Computed values

We ran DFT (PBE) on rock-salt gallium monophosphide (space group No. 225) and found that its bulk modulus is 88 GPa. Measurements on GaP (F-43m) find a bulk modulus of 88.7 GPa.
We ran r2SCAN meta-GGA on Y₂Re₄SiGeC₂ (space group No. 38) (-2.4% (001) biaxial strain) (remark: doubtful: the average over energy may be far from the value at the Fermi level itself, and can even change the other way) and found that its density of states within about 0.2 eV of the Fermi level is 0.499 states/eV per atom.
When AsAlO₃ (space group No. 160) is calculated with HSE06@PBE, the theoretical smallest direct gap is 5.769 eV.
We ran DFT (PBEsol) on B20 manganese silicide (space group No. 198) (-0.5% (001) biaxial strain) and found that its density of states within about 0.2 eV of the Fermi level is 0.660 states/eV per atom, its spin polarisation near the Fermi level is -44.30 % and its largest spin moment on one atom is 0.963 μB. In experiments on unstrained MnSi (B20, P213), the ordered moment is 0.4 μB (for Mn, approximate, low-temperature helical phase).